We ran Stillinger-Weber (force field) on 15R-ZnS in R3m and found that its atomic volume is 19.8 Å³/atom. When it is measured, the volume is 19.85 Å³/atom (15-layer polytype, diffraction).

When ordered Sn0.125Si0.875 in P-4m2, #115 ((001)-plane biaxial strain: -0.5%) is calculated with PBEsol on HSE06 bands+SOC (remark: doubtful), the orientation-averaged electron mobility at 300 K is 609.3 cm² V⁻¹ s⁻¹, the mean mobility of electrons parallel to the strained plane at T = 300 K is 706.5 cm² V⁻¹ s⁻¹, the electron mobility μe normal to the strain plane at 300 K is 415.0 cm² V⁻¹ s⁻¹, the directionally averaged hole mobility at 300 K is 2782 cm² V⁻¹ s⁻¹, the 300 K average hole mobility in the plane of the applied strain is 2919 cm² V⁻¹ s⁻¹ and the mobility of holes along the normal to the strained plane at T = 300 K is 2508 cm² V⁻¹ s⁻¹.